Computed values

formula  symmetry  system  theory  remark  result  measured
NiHoSb  F$\bar{4}$3m  -  PBE0  4f levels left out  theoretical bandgap 1.03 eV  band gap 0.15 eV (thermal activation gap)
Ca$_{4}$PrO$_{10}$B$_{3}$  Cm  -  HSE  -  cell volume per atom 12.9 Å^3/atom  volume 13.05 Å³/atom (296 K, diffraction)
monoclinic CrS  -  -  PBE+U  -  cell length a 4.066 angstrom; unit cell dimension b 5.911 angstrom; lattice constant c 6.344 angstrom; ∠(a, c) 106.11 deg  -
cubic Laves phase Al$_{2}$Gd  -  -  revPBE+D3  -  elastic stiffness constant C$_{33}$ 186 GPa; elastic stiffness constant C$_{44}$ 71.3 GPa; elastic stiffness constant C$_{66}$ 71.3 GPa  C44 64.61 GPa (4 K, measured elastic constants)
fluorite CdF$_{2}$  Fm$\bar{3}$m  -  rVV10  -  TO(Γ) frequency 215 cm^-1  zone-centre TO phonon 202 cm⁻¹ (fluorite, infrared-active F1u mode)
calcite-type CoCO$_{3}$  -  -  r2SCANh  -  m$_{spin}$(Co) 2.63 μB  -
orthorhombic WTe$_{2}$  -  -  revPBE+D3  -  E$_{f}$ -0.08 eV per atom  formation enthalpy -38 kJ/mol (single crystal, 298.15 K, fluorine combustion calorimetry)
K2Mg(CO3)2  R-3m  -  r2SCANh, Reuss's bound, as under hydrostatic pressure  -  bulk modulus B$_{0}$ 56 GPa  bulk modulus 57 GPa (single crystal, synchrotron single-crystal XRD in a diamond-anvil cell)
HgF  I4/mmm  -  LDA  -  theoretical bandgap 1.31 eV  -
InBr$_{3}$  C2/m  -  r2SCAN+D3  -  cell length a 6.751 angstrom; unit cell dimension b 11.684 angstrom; lattice constant c 6.726 angstrom; ∠(a, c) 109.07 deg  a = 6.646, b = 11.641, c = 6.633 Å (diffraction, on the paper's own axes)
Pd(IO3)2  Pbca  on the r2SCAN+rVV10 structure  PBE0  -  theoretical E$_{g}$ (direct) 3.79 eV  -
Cs$_{2}$Ba$_{3}$P$_{4}$O$_{14}$  P2$_{1}$2$_{1}$2$_{1}$  -  r2SCAN0  -  cell volume per atom 17.6 Å^3/atom  volume 17.60 Å³/atom (296 K, diffraction)
CrSc$_{3}$O$_{6}$  R$\bar{3}$  -  vdW-DF-cx  -  E$_{f}$ -3.30 eV per atom  -
EuIr2Si2  I4/mmm  -  BLYP  -  longitudinal elastic wave velocity 4.43 km s⁻¹; speed of sound (shear) 2.69 km s⁻¹; Debye temperature θ$_{D}$ 334 K  Debye temperature 270 K (single crystal, calorimetric, low-temperature specific heat)
Al$_{2}$ZnO$_{4}$ spinel  -  -  r2SCAN0  -  isotropic shear modulus 116 GPa; isotropic Young's modulus 298 GPa; orientation-averaged Poisson's ratio 0.281; elastic stiffness constant C$_{11}$ 324 GPa; elastic stiffness constant C$_{12}$ 178 GPa; elastic stiffness constant C$_{13}$ 178 GPa  shear modulus 95.1 GPa (gahnite, Voigt-Reuss-Hill average, Brillouin scattering), Young's modulus 230 GPa (ceramic), C11 295 GPa (spinel, single crystal, 298 K, Brillouin scattering), C12 163 GPa (spinel, single crystal, 298 K, Brillouin scattering)
LiClO$_{4}$  Pnma  -  B3LYP  -  E$_{f}$ -0.49 eV per atom  formation enthalpy -380.7 kJ/mol (298 K)